Experimentally, Gd2Cu(SO4)2(TeO3)2 (P-1) has a volume of 13.49 Å³/atom (100 K, diffraction). r2SCAN+U gives triclinic Gd₂Cu(SO₄)₂(TeO₃)₂ (space group #2) a cell volume per atom of 13.7 Å3/atom.

In experiments on Cu2O (Pn-3m), the volume is 12.96 Å³/atom (diffraction). r²SCAN gives cubic copper(I) oxide (Cu₂O) (space group #224) a cell volume per atom of 12.8 Å3/atom.

r2SCAN+U gives monoclinic CuMnCl₃ (space group #15) a cell volume per atom of 21.5 Å3/atom.

r²SCAN predicts that monoclinic Fe₆Ge₅ (space group #12) has a cell volume per atom of 13.2 Å3/atom.

r²SCAN predicts that orthorhombic Ga₂AlN₃ (space group #36) has a cell volume per atom of 11.0 Å3/atom.

Experimentally, KNaTe (Pnma) has a volume of 33.78 Å³/atom (diffraction). r2SCAN+rVV10 predicts that orthorhombic KNaTe (space group #62) has a cell volume per atom of 33.2 Å3/atom.

r²SCAN gives hexagonal La₆CoIn₂ (space group #189) a cell volume per atom of 30.8 Å3/atom.

r²SCAN predicts that rhombohedral zinc hexafluorotitanate (ZnTiF₆) (space group #148) has a cell volume per atom of 12.9 Å3/atom.